Computed values

When unstrained CdS (F-43m) is measured, the volume is 24.81 Å³/atom (diffraction). At the r²SCAN level, rock-salt CdS (+1.2% biaxial strain in the (111) plane) shows a V/N of 20.6 Å^3/atom.